zinc-blende GaN [F-43m] by RPBE+D3 => shear modulus (Hill average) 93.01 GPa, Young's modulus (Hill average) 238.1 GPa, elastic constant C11 251.7 GPa, elastic constant C12 144.6 GPa, elastic constant C44 134.6 GPa, Poisson's ratio (Hill average) 0.280 [expt.: C11 = 285 GPa (4.7 K, picosecond acoustics); GaN (F-43m): Young's modulus = 293 GPa (film, Berkovich nanoindentation), C12 = 149 GPa (film, 515 nm, 295 K, surface Brillouin scattering), C44 = 157.7 GPa (film, 515 nm, 295 K, surface Brillouin scattering); GaN (P63mc): shear modulus = 118 GPa, Poisson's ratio = 0.23 (biaxial strain, survey of literature data, x-ray lattice strain)]
Hf2ZrCN2 [Imm2] by PET-OMAD-S (machine-learned potential) => shear modulus (Hill average) 157.6 GPa, Young's modulus (Hill average) 388.3 GPa, Poisson's ratio (Hill average) 0.232, longitudinal speed of sound in a polycrystal 6.282 km/s, transverse speed of sound in a polycrystal 3.710 km/s, elastic Debye temperature 537.5 K
MoCo [Pm-3m, cubic] by EAM (force field) (remark: not the ground state) => shear modulus (Hill average) 76.90 GPa, Young's modulus (Hill average) 202.8 GPa, elastic constant C11 255.3 GPa, elastic constant C12 151.2 GPa, elastic constant C44 99.90 GPa, Poisson's ratio (Hill average) 0.318
MnPr$_2$N$_2$Cl$_2$ [I4/mmm, tetragonal] by MACE-MPA-0 (machine-learned potential) => shear modulus (Hill average) 35.40 GPa, Young's modulus (Hill average) 88.56 GPa, elastic constant C11 178.7 GPa, elastic constant C12 68.63 GPa, elastic constant C13 30.51 GPa, elastic constant C33 47.21 GPa
PbGe2C [P-6m2] by PET-OMAD-S (machine-learned potential) => shear modulus (Hill average) 37.56 GPa, Young's modulus (Hill average) 95.11 GPa, elastic constant C11 124.2 GPa, elastic constant C12 44.33 GPa, elastic constant C13 30.89 GPa, elastic constant C33 149.7 GPa
zirconium diselenide (ZrSe$_2$) [P2$_1$/c, monoclinic] by rVV10 => shear modulus (Hill average) 27.78 GPa, Young's modulus (Hill average) 70.45 GPa, Poisson's ratio (Hill average) 0.268, longitudinal speed of sound in a polycrystal 3.932 km/s, transverse speed of sound in a polycrystal 2.215 km/s
zirconium carbide (ZrC) [F-43m, cubic], at the lattice parameters of SnC by GGA-PBEsol => shear modulus (Hill average) 35.60 GPa, Young's modulus (Hill average) 99.32 GPa, elastic constant C11 185.3 GPa, elastic constant C12 143.5 GPa, elastic constant C44 50.87 GPa [expt.: unstrained ZrC (NaCl type, Fm-3m): shear modulus = 165 GPa; unstrained ZrC (cubic, Fm-3m): Young's modulus = 410 GPa]
NaLi7O4 [Cm] by SevenNet-l3i5+D3(BJ) (machine-learned potential) => shear modulus (Hill average) 47.31 GPa, Young's modulus (Hill average) 116.0 GPa
vacancy-ordered double perovskite Cs2TeCl6 [Fm-3m] by PET-OMat-S (machine-learned potential) => shear modulus (Hill average) 4.96 GPa, Young's modulus (Hill average) 11.61 GPa, elastic constant C11 11.47 GPa, elastic constant C12 3.08 GPa, elastic constant C44 5.55 GPa, Poisson's ratio (Hill average) 0.171
diamond cubic silicon [Fd-3m, cubic] by GGA-PBE => shear modulus (Hill average) 62.69 GPa, Young's modulus (Hill average) 152.3 GPa, elastic constant C11 153.2 GPa, elastic constant C12 56.80 GPa, elastic constant C44 74.76 GPa [expt.: shear modulus = 66.5 GPa, Young's modulus = 170 GPa (single crystal, bulk value), C11 = 165.7 GPa (single crystal, 293 K, ultrasonic), C12 = 63.9 GPa (diamond, single crystal, pure), C44 = 79.6 GPa (cubic, single crystal, 298 K)]
MnCdTe$_2$ [C2/m, monoclinic] by MACE-MPA-0 (machine-learned potential) => shear modulus (Hill average) 18.64 GPa, Young's modulus (Hill average) 49.36 GPa, highest zone-centre vibration of the computed cell 159.8 cm⁻¹, Poisson's ratio (Hill average) 0.324, longitudinal speed of sound in a polycrystal 3.305 km/s, transverse speed of sound in a polycrystal 1.686 km/s
Pb$_3$CaCs$_4$Br$_{12}$ [Im-3m, cubic] by MACE-MPA-0 (machine-learned potential) => shear modulus (Hill average) 8.43 GPa, Young's modulus (Hill average) 22.16 GPa, elastic constant C11 42.98 GPa, elastic constant C12 8.40 GPa, elastic constant C44 4.97 GPa, Poisson's ratio (Hill average) 0.315
NbGaBa$_2$O$_6$ [Pmm2, orthorhombic] by PET-OMAD-S (machine-learned potential) (remark: doubtful) => shear modulus (Hill average) 93.69 GPa, Young's modulus (Hill average) 232.6 GPa, Poisson's ratio (Hill average) 0.241, longitudinal speed of sound in a polycrystal 6.383 km/s, transverse speed of sound in a polycrystal 3.728 km/s, elastic Debye temperature 521.7 K
CuMnLa [Imma, orthorhombic] by MACE-MPA-0 (machine-learned potential) (remark: not the ground state) => shear modulus (Hill average) 16.52 GPa, Young's modulus (Hill average) 45.15 GPa
palladium (Pd) [Fm-3m, cubic] by EAM (force field) => shear modulus (Hill average) 49.38 GPa, Young's modulus (Hill average) 136.6 GPa, elastic constant C11 232.8 GPa, elastic constant C12 175.7 GPa, elastic constant C44 71.31 GPa, Poisson's ratio (Hill average) 0.383 [expt.: shear modulus = 48.3 GPa, Young's modulus = 112 GPa (in tension), C11 = 226 GPa (fcc, single crystal, 298 K), C12 = 177.1 GPa (single crystal, 293 K, ultrasonic), C44 = 72 GPa (single crystal), Poisson's ratio = 0.39 (fcc)]
MoTiB$_3$ [Cmcm, orthorhombic] by SevenNet-0 (machine-learned potential) => shear modulus (Hill average) 81.37 GPa, Young's modulus (Hill average) 222.1 GPa
wurtzite CdTe [P63mc] by r²SCAN => shear modulus (Hill average) 13.59 GPa, Young's modulus (Hill average) 36.65 GPa, elastic constant C11 59.14 GPa, elastic constant C12 33.17 GPa, elastic constant C13 27.01 GPa [expt.: CdTe (F-43m): shear modulus = 14.2 GPa, Young's modulus = 37.3 GPa]
ZrSiC$_2$ [P6$_3$mc, hexagonal] by PET-OMat-S (machine-learned potential) => shear modulus (Hill average) 52.95 GPa, Young's modulus (Hill average) 142.4 GPa, elastic constant C11 249.1 GPa, elastic constant C12 97.73 GPa, elastic constant C13 90.39 GPa, elastic constant C33 325.9 GPa
Zn$_5$MnO$_6$ [Cm, monoclinic] by rigid-ion Morse (force field) (remark: not the ground state) => shear modulus (Hill average) 34.16 GPa, Young's modulus (Hill average) 94.60 GPa, Poisson's ratio (Hill average) 0.385, longitudinal speed of sound in a polycrystal 5.745 km/s, transverse speed of sound in a polycrystal 2.486 km/s, elastic Debye temperature 365.6 K
Zn$_5$STe$_4$ [R3m, rhombohedral] by SevenNet-l3i5 (machine-learned potential) => shear modulus (Hill average) 19.62 GPa, Young's modulus (Hill average) 51.75 GPa, elastic constant C11 78.97 GPa, elastic constant C12 35.70 GPa, elastic constant C13 28.25 GPa, elastic constant C33 86.60 GPa
Ni$_7$Co$_2$Fe$_2$Mn [Amm2, orthorhombic] by SevenNet-0 (machine-learned potential) => shear modulus (Hill average) 57.53 GPa, Young's modulus (Hill average) 153.0 GPa
InSc$_2$N$_3$ [P4/mmm, tetragonal] by PET-MAD-S 1.6 (machine-learned potential) => shear modulus (Hill average) 134.4 GPa, Young's modulus (Hill average) 326.9 GPa, elastic constant C11 393.6 GPa, elastic constant C12 70.73 GPa, elastic constant C13 116.0 GPa, elastic constant C33 332.9 GPa
wurtzite indium arsenide [P6$_3$mc, hexagonal] by GFN1-xTB (tight binding) => shear modulus (Hill average) 14.65 GPa, Young's modulus (Hill average) 40.25 GPa, elastic constant C11 73.61 GPa, elastic constant C12 44.41 GPa, elastic constant C13 37.87 GPa, elastic constant C33 90.74 GPa [expt.: InAs (F-43m): shear modulus = 29.5 GPa (isotropic average of measured elastic constants), Young's modulus = 74 GPa]
Pt$_6$GeSi$_2$ [P31m, trigonal] by MACE-MPA-0 (machine-learned potential) => shear modulus (Hill average) 40.36 GPa, Young's modulus (Hill average) 112.7 GPa, Poisson's ratio (Hill average) 0.396, longitudinal speed of sound in a polycrystal 3.860 km/s, transverse speed of sound in a polycrystal 1.603 km/s, elastic Debye temperature 217.7 K
CuCo [P-6m2, hexagonal] by PET-OMat-S (machine-learned potential) => shear modulus (Hill average) 65.24 GPa, Young's modulus (Hill average) 173.7 GPa, elastic constant C11 289.8 GPa, elastic constant C12 159.3 GPa, elastic constant C13 88.38 GPa, elastic constant C33 294.8 GPa
zinc-blende SiGe by DFT-LDA => shear modulus (Hill average) 59.43 GPa, Young's modulus (Hill average) 144.5 GPa, elastic constant C11 143.7 GPa, elastic constant C12 55.20 GPa, elastic constant C44 72.41 GPa
LuScO$_3$ [R32, rhombohedral] by MACE-MPA-0+D3(BJ) (machine-learned potential) => shear modulus (Hill average) 81.80 GPa, Young's modulus (Hill average) 211.0 GPa, elastic constant C11 301.9 GPa, elastic constant C12 144.8 GPa, elastic constant C13 102.0 GPa, elastic constant C33 231.9 GPa
Mg$_6$S$_3$SeTe$_2$ [Pmm2, orthorhombic] by MACE-MPA-0 (machine-learned potential) => shear modulus (Hill average) 17.10 GPa, Young's modulus (Hill average) 45.74 GPa, Poisson's ratio (Hill average) 0.337, longitudinal speed of sound in a polycrystal 4.900 km/s, transverse speed of sound in a polycrystal 2.428 km/s, elastic Debye temperature 268.9 K
Ni$_2$PtPd [R-3m, rhombohedral] by EAM (force field) => shear modulus (Hill average) 55.96 GPa, Young's modulus (Hill average) 151.9 GPa, elastic constant C11 270.2 GPa, elastic constant C12 143.8 GPa, elastic constant C13 122.3 GPa, elastic constant C33 282.8 GPa
Li$_2$NaO$_3$ [Amm2, orthorhombic] by MACE-MPA-0 (machine-learned potential) => shear modulus (Hill average) 15.99 GPa, Young's modulus (Hill average) 42.97 GPa, Poisson's ratio (Hill average) 0.343, longitudinal speed of sound in a polycrystal 5.641 km/s, transverse speed of sound in a polycrystal 2.757 km/s, elastic Debye temperature 412.6 K
AlIn$_2$PSb$_2$ [Cm, monoclinic] by PET-OMAD-S (machine-learned potential) => shear modulus (Hill average) 21.50 GPa, Young's modulus (Hill average) 56.61 GPa
Cd2MgSe3 [P3m1] by DFT-LDA => shear modulus (Hill average) 14.63 GPa, Young's modulus (Hill average) 40.57 GPa, elastic constant C11 85.03 GPa, elastic constant C12 49.67 GPa, elastic constant C13 44.35 GPa